Ti9O17 (P-1, no. 2), +2% biaxial strain in the (010) plane; PET-OMat-S (machine-learned potential); V/N 11.1 Å^3/atom; vs lab value: unstrained Ti9O17 (P-1): volume = 10.45 Å³/atom (diffraction)
Hg7Se6Te (R3m), at 0.5 GPa; r²SCAN; unit cell dimension a 4.404 Å; unit-cell edge length c 75.52 Å; density ρ 7.877 g/cc; average nearest-neighbor distance ⟨d_NN⟩ 2.680 Å; minimum distance from Se to its nearest neighbors 2.646 Å; maximum first-shell bond length around selenium 2.689 Å
Li2BaO2 (I4_1/amd, no. 141); WC; V/N 15.8 Å^3/atom
C2H8IN (C2/m), at 1.5 GPa; r2SCAN+D3(BJ); V/N 10.1 Å^3/atom
RbTaF6 (R-3m); PET-MAD-S 1.6 (machine-learned potential); min. optical phonon freq. at Γ (imag. as negative) -78.82 1/cm
IrY3O (R-3c, no. 167); r²SCAN; computed electronic band gap 0.00 eV
WReTe4 (P-3m1, no. 164); HSE; total magnetic moment per atom 0.17 μB/atom
NbS (P-6m2, no. 187), +2% biaxial strain in the (10-10) plane; PET-MAD-S 1.6 (machine-learned potential); strain energy 10.87 meV atom⁻¹; mean in-plane stress σ_∥ (positive = tensile) 5.301 GPa